TlY3F10 (Fm-3m, no. 225) was studied in r2SCANh, where its formation enthalpy equals -4.2 eV per atom.
Within r²SCAN, SrNb3O6 (Immm, no. 71) is found to have a formation enthalpy of -2.8 eV per atom.
lead molybdenum sulfide (R-3, no. 148) was studied in r²SCAN, where its formation enthalpy equals -0.8 eV per atom.
SrAg2Sn2 (I4/mmm, no. 139) was studied in r²SCAN, where its formation enthalpy equals -0.4 eV per atom.
CaIr2O6 (P-31m, no. 162) was studied in GGA-PBE, where its formation enthalpy equals -1.3 eV per atom.
ZrCI (C2/m) was studied in r2SCAN+rVV10, where its formation enthalpy equals -0.8 eV per atom.
La2Os2Zn (Immm, no. 71) was studied in r²SCAN, where its formation enthalpy equals -0.2 eV per atom.
Within r²SCAN, CuZn (I4_1/amd, no. 141) is found to have a formation enthalpy of -0.1 eV per atom. As measured, CuZn (Pm-3m) has a formation enthalpy of -24.1 kJ/mol (ordered).
Within r2SCAN+U, Mg2Ni4PtO8 (I4/mmm, no. 139) is found to have a formation enthalpy of -1.6 eV per atom.
LaMgPTe (P6_3mc, no. 186) was studied in r²SCAN, where its formation enthalpy equals -1.4 eV per atom.
Within r²SCAN, ordered Sr0.5Ca0.5Ni4Sn2 (I422, no. 97) is found to have a formation enthalpy of -0.3 eV per atom.
Within r2SCAN+rVV10, MnFeGaSe4 (I-4, no. 82) is found to have a formation enthalpy of -0.6 eV per atom.
NaLiAgSb (F-43m, no. 216) was studied in HSE, where its formation enthalpy equals -0.5 eV per atom.
Sr2LuTaN4 (P2/m) was studied in HSE, where its formation enthalpy equals -1.2 eV per atom.
Within r²SCAN, La2Fe2Ge2N (C2/m, no. 12) is found to have a formation enthalpy of -0.8 eV per atom.
Within r2SCAN+rVV10, cupric chloride (C2/c, no. 15) is found to have a formation enthalpy of -0.8 eV per atom. In the lab, CuCl2 (C2/m) shows a formation enthalpy of -0.7604 eV/atom (298 K).
ThOsAl2Si (I4mm, no. 107) was studied in r²SCAN, where its formation enthalpy equals -0.6 eV per atom.
BaEr6Ir2Po2 (Imm2) was studied in r²SCAN, where its formation enthalpy equals -0.9 eV per atom.
Within r²SCAN, Re3PdSi4 (R3, no. 146) is found to have a formation enthalpy of -0.3 eV per atom.
Within GGA-PBE, Hf2TaB2C2 (Immm) is found to have a formation enthalpy of -0.3 eV per atom.
Within GGA-PBE, monoclinic sodium cobalt silicate is found to have a formation enthalpy of -1.9 eV per atom.
LaBiO2Te (I4mm) was studied in r2SCAN+D4, where its formation enthalpy equals -2.2 eV per atom.
Within LAK, anticotunnite magnesium silicide is found to have a formation enthalpy of 0.0 eV per atom. Experiment gives Mg2Si (Fm-3m) a formation enthalpy of -67 kJ/mol.
Within r2SCAN+rVV10, MnFe2Se4 (I-42m) is found to have a formation enthalpy of -0.5 eV per atom.
Within r2SCAN+rVV10, Rb2Mn7Se8 (C2) is found to have a formation enthalpy of -1.0 eV per atom.
RaSnCl6 (R-3, no. 148) was studied in r2SCAN+rVV10, where its formation enthalpy equals -1.9 eV per atom.
PuMgNi4 (F-43m, no. 216) was studied in r²SCAN, where its formation enthalpy equals -0.3 eV per atom.
Within HSE, boron phosphide (I-43d, no. 220) is found to have a formation enthalpy of 0.0 eV per atom. In experiments on BP (cubic, F-43m), the formation enthalpy is -0.598 eV/atom (298 K).
B2 MnZn (Pm-3m, no. 221) was studied in r²SCAN, where its formation enthalpy equals -0.1 eV per atom.
Within r²SCAN, Li2ZnSnSe4 (Pc, no. 7) is found to have a formation enthalpy of -1.0 eV per atom.
Ruddlesden-Popper Sr2TiO4 (I4/mmm) was studied in r2SCAN+U, where its formation enthalpy equals -3.4 eV per atom. In experiments on it, the formation enthalpy is -2288 kJ/mol, or -3.387 eV/atom (298 K, Kubaschewski's thermochemical tables).
Within r2SCAN+U, NiAlBO4 (Imma, no. 74) is found to have a formation enthalpy of -2.3 eV per atom.